Calculated properties

## Ni1 Rh1 (No. 166)
DFT (PBE) results
net spin moment: 0.51 μB per atom

## L12 Pt$_{3}$In
DFT (PBEsol) results
electronic density of states near the Fermi level (within about 0.2 eV): 0.782 states/eV per atom
Fermi velocity averaged over the Fermi surface: 3.809 10⁵ m/s

## ordered Ga$_{0.8}$In$_{0.2}$P$_{0.8}$As$_{0.2}$ (No. 160)
GFN1-xTB (tight binding) results
G$_{VRH}$: 35.61 GPa
isotropic Young's modulus in the Voigt–Reuss–Hill (VRH) scheme: 91.14 GPa
C$_{11}$: 121.0 GPa
C$_{12}$: 44.45 GPa
C$_{13}$: 38.85 GPa
C$_{33}$: 134.5 GPa

## Ag3 Rh1 Sn4 (No. 10)
PET-OMAD-S (machine-learned potential) results
remark: without LO-TO splitting
top zone-centre optical mode: 218 1/cm

## ordered Ni$_{2}$Ge$_{0.75}$Si$_{0.25}$ (No. 44), at a pressure of 12 GPa
DFT (r2SCAN) results
electronic density of states near the Fermi level (within about 0.4 eV): 0.481 states/eV per atom

## LaAgOS (P3m1), -1.6% biaxial strain in the (0001) plane
PET-OMat-S (machine-learned potential) results
mean atomic volume: 21.7 A^3/atom
expt.: unstrained LaAgOS (P4/nmm): volume 18.74 Å³/atom (diffraction)

## zirconium(IV) silicate (No. 150)
optB88-vdW results
computed lowest direct band-gap energy E$_{dir}$: 4.418 eV

## Co3 Ge2 Si1 W3 (No. 174)
MACE-MPA-0 (machine-learned potential) results
B$_{0}$: 230 GPa

## orthorhombic caustic soda
AM05 results
computed lowest direct band-gap energy E$_{dir}$: 3.000 eV

## Be2Ir4GaAl (R-3m)
PET-OMat-S (machine-learned potential) results
remark: without LO-TO splitting
top zone-centre optical mode: 375 1/cm

## ordered HfSSe$_{0.5}$Te$_{0.5}$ (No. 156)
rev-vdW-DF2 results
mean atomic volume: 24.5 A^3/atom

## ordered LiFeP$_{0.5}$As$_{0.5}$ (No. 99)
DFT (PBEsol) results
formation energy: -0.58 eV/atom

## Ti2N2O (Cmc21), -3% uniaxial strain along [100]
vdW-DF-cx results
computed bandgap energy: 2.08 eV

## Ge1 O6 Zr2 (No. 5)
DFT (PBE) results
crystallographic density D$_{x}$: 2.994 g cm⁻³
mean NN distance: 1.849 angstrom
a: 9.935 angstrom
b-axis length: 6.092 angstrom
lattice constant c: 6.439 angstrom
angle between the a and c axes of the conventional cell: 92.21 deg

## Al1 Lu1 O6 Sc2 (No. 146)
DFT (LDA) results
mean atomic volume: 10.8 A^3/atom

## HfTiO4 (P21212), +3% shear strain between [100] and [010]
DFT (PBEsol) results
computed lowest direct band-gap energy E$_{dir}$: 2.718 eV

## ordered Cd$_{0.75}$Zn$_{0.25}$Te (No. 8)
DFT (LDA) results
computed lowest direct band-gap energy E$_{dir}$: 0.773 eV

## Al2 As1 B2 N3 (No. 25), at a pressure of 6 GPa
HSE06@PBE results
computed bandgap energy: 1.13 eV

## Bi2 S1 Se1 Te1 (No. 10)
PBE+D3(BJ) results
energy measured from that of the R3m ordering with an unlike-pair fraction of 100%: 2.454 meV atom⁻¹

## Na6PBi (P-6m2), +2.25% biaxial strain in the (0001) plane
PET-OMAD-S (machine-learned potential) results
lowest Γ-point phonon frequency excluding acoustic modes (imaginary reported as negative): 52.41 1/cm

## ordered Sn$_{0.5}$Ge$_{0.5}$S$_{0.5}$Se$_{1.5}$ (No. 156)
r2SCAN+D3(BJ) results
mean atomic volume: 23.8 A^3/atom

## ordered Mg$_{0.25}$Cd$_{0.75}$S (No. 160), uniaxial [0001] strain of +1.6%
DFT (PBEsol) results
remark: doubtful: the differences between the cells may be largely numerical noise or rounding
reciprocal of the direction-averaged inverse hole effective mass: 0.377 m_0

## Ba2ZrTiO6 (P4/mmm), -1.5% biaxial strain in the (110) plane, other dimensions held
PET-OMAD-S (machine-learned potential) results
E$_{strain}$: 7.793 meV atom⁻¹
direction-averaged in-plane stress σ$_{ip}$ (positive for tension): -6.396 GPa

## Mo1 S4 Ta1, 2D slab, strained -1.6% along both in-plane axes
WC results
electronic density of states near the Fermi level (within about 0.2 eV): 0.474 states/eV per atom

## TaCrC2 (R-3m), on the lattice of TaWC2
AM05 results
computed bandgap energy: 0.00 eV

## ordered Si$_{0.5}$Ge$_{0.5}$ (No. 225)
DFT (PBE) results
mean atomic volume: 18.0 A^3/atom

## Cr1 P2 V1 (No. 44)
SCAN results
electronic density of states near the Fermi level (within about 0.2 eV): 0.576 states/eV per atom
Fermi velocity averaged over the Fermi surface: 3.030 10⁵ m/s

## CuO, sheet
DFT (PBEsol) results
lowest Γ-point phonon frequency excluding acoustic modes (imaginary reported as negative): 111.5 1/cm

## cadmium iron oxide (No. 141), +1.5% [110]/[001] shear strain
DFT (PBEsol) results
largest local magnetic moment (spin contribution): 3.656 μB
E$_{strain}$: 0.464 meV atom⁻¹
shear component of the stress tensor: 0.865 GPa

## AgFeOS (R3m)
DFT (r2SCAN) results
net spin moment: 0.95 μB per atom

## ordered Hg$_{0.5}$Zn$_{0.5}$Se (No. 156), +3% [11$\bar{2}$0]/[1$\bar{1}$00] shear strain
MACE-MPA-0+D3(BJ) (machine-learned potential) results
lowest Γ-point phonon frequency excluding acoustic modes (imaginary reported as negative): 25.91 1/cm

## Ga1 S2 Sb1 Te1 (No. 44)
PBE0 results
computed bandgap energy: 1.00 eV